Simulation summary

Compound	Symmetry	System	Theory	Remark	Result	observed
Ga1 Hf1 Pt6	P4/mmm	point defect V_Hf^{0}, 32-atom host supercell, chemical potentials taken from the elemental phases	PET-MAD-S 1.6 (machine-learned potential)	-	defect formation energy 5.27 eV	-
Ag1 Sn3 Zr5	P63/mcm	point defect V_Zr^{0} (14-fold site), 36-site supercell	r2SCAN meta-GGA	-	density of states N(E) averaged over approximately EF ± 0.4 eV 0.710 states/eV per atom	-
V9 W4	R-3m	-	r2SCAN meta-GGA	-	cell length a 4.900 Å; c lattice constant 26.49 Å	-
Pt1 V8	I4/mmm	(1 0 1) slab, 5.7 Å thick film	GAM	-	density of states N(E) averaged over approximately EF ± 0.2 eV 1.491 states/eV per atom	-
Ca3 Ge1 Ni7 Si1	R3m	-	HSEsol	-	density of states N(E) averaged over approximately EF ± 0.4 eV 0.351 states/eV per atom; E_mix (ref. Ca3Ni7Si2 and Ca3Ni7Ge2, both R-3m) 3.072 meV per atom	-
eulytine (Bi4Si3O12)	-	point defect Ni_Bi, substituted fraction x = 1/8	r2SCAN meta-GGA	doubtful: the run may have ended in a false, metastable or unconverged electronic or spin state	⟨d⟩ from the doped site to its 3 NNs 1.897 Å	-
chalcopyrite ZnSiAs2	I-42d	Co substituting for Zn, 1 in 8	HSE06 hybrid DFT	-	calculated widest DOS gap near the Fermi level EF 1.448 eV; calculated highest occupied to lowest unoccupied eigenvalue gap 1.448 eV; net spin magnetic moment per cell 3 μ_B; largest local magnetic moment (spin contribution) 2.427 μ_B	undoped ZnSiAs2 (I-42d): band gap = 1.7 eV
Ba4AuAg2	C2/m	-	GGA-PBEsol	-	density of states N(E) averaged over approximately EF ± 0.2 eV 0.715 states/eV per atom; modulus of rigidity (Hill average) 10.20 GPa; aggregate Young's modulus Y (VRH) 26.16 GPa; VRH Poisson's ratio 0.282; longitudinal wave speed cL in a polycrystal 2.398 km s⁻¹; polycrystalline transverse sound velocity 1.321 km s⁻¹	-
Al1 As2 Zr6	P-62m	(10-10) slab, 12.7 Å thick film	r²SCAN+D3(BJ)	-	surface formation energy 2.05 J m⁻²	-
Ta4Nb2Mo	Cmmm	-	HSE06 hybrid DFT	-	ΔHf 0.04 eV/atom	-
Co3 Sc2 Zr1	P4/mmm	(1 0 1) slab, 11.8 Å thick film	HSEsol	doubtful: it includes the strain energy of another functional's geometry	surface formation energy 2.35 J m⁻²	-
ordered ZrIn0.5Al0.5	I4/mmm	point defect Cd_Al, substituted fraction x = 1/8	GGA-PBEsol	-	density of states N(E) averaged over approximately EF ± 0.4 eV 0.698 states/eV per atom	-
Al3 Mn1 Ni2	-	film, in (110) orientation,, roughly 8 Å in thickness, outermost Al sites occupied by Zn	DFT-LDA	-	magnetic moment per atom 0.54 μB per atom	-
Al1 C2 Ge1 Mo4	Amm2	-	PET-MAD-S 1.6 (machine-learned potential)	-	V/N 13.4 Å^3/atom	-
Al1 Ga5 Y1	P4/mmm	-	HSE06 hybrid DFT	-	density of states N(E) averaged over approximately EF ± 0.4 eV 0.330 states/eV per atom	-
BaLa2Co	P-3m1	-	r2SCAN meta-GGA	-	ΔHf 0.04 eV/atom	-
NbPt2Pd6	C2/m	-	r²SCAN+SOC	-	V/N 15.2 Å^3/atom	-
Al5 Mg1 Pt1	P4/mmm	point defect Mg_Pt^{0}, 28-site supercell	r2SCAN meta-GGA	-	average nearest-neighbor outward relaxation at the defect site 0.090 Å; largest host-atom relaxation distance 0.090 Å	-
Ba1 O4 Te1	P21/c	(0 0 1) slab, 6.8 Å thick film	sX-LDA	-	calculated band gap 4.17 eV	-
Ti2AlC MAX phase	P63/mmc	Ir substituting for Al, 12.5% Ir	r²SCAN+SOC	-	density of states N(E) averaged over approximately EF ± 0.4 eV 0.490 states/eV per atom	-
LaRuSn3	I4mm	-	GGA-PBEsol	-	bulk elastic modulus 87 GPa	-
ordered Ta0.5Nb1.5O5	P1	point defect V_O^{0} (site 10 of 10), 28-atom host supercell, chemical potentials taken from the elemental phases	r²SCAN+rVV10	-	defect formation energy 5.76 eV	-
O2 Sn1 Zn1	P-1	(0 0 1) slab, 22.2 Å thick film	HLE16	-	valence band maximum below the vacuum level 6.49 eV	-
ordered Mg0.5Zn0.5Au	Immm	-	SevenNet-0 (machine-learned potential)	-	V/N 17.1 Å^3/atom	-
ZrTeS4	P2/m	sheet, 1 layer	HISS+SOC	-	calculated Eg^dir 1.860 eV	-
BaO6Cl2	Fdd2	-	SevenNet-0 (machine-learned potential)	-	ΔHf -0.86 eV/atom	BaO6Cl2 (phase not stated): formation enthalpy = -181.7 kcal/mol (298 K)
Al2 Pt4 Sc1 Y1	P-6m2	point defect V_Al^{0}, 32-site supercell	r²SCAN+SOC	-	density of states N(E) averaged over approximately EF ± 0.4 eV 0.464 states/eV per atom	-
Ag2TlAsS4	I222	-	r2SCAN meta-GGA	-	V/N 23.9 Å^3/atom	-
Heusler TiPd2In	-	(1 1 0) slab, 4.5 Å thick film	MS-B86bl	doubtful: it includes the strain energy of another functional's geometry	surface formation energy 1.29 J m⁻²	-
Ir1 Mg3 Pt2 Y3	P-62m	(10-10) slab, 18.9 Å thick film	HISS	doubtful: it includes the strain energy of another functional's geometry	surface formation energy 1.22 J m⁻²	-
Nb1 S4 Se4 W3	P-6m2	-	TM	-	density of states N(E) averaged over approximately EF ± 0.4 eV 0.235 states/eV per atom	-
Au1 Cs1 S1 Se2	C2/c	(0 0 1) slab, 14.1 Å thick film	HSE06 hybrid DFT	-	EA 2.90 eV	-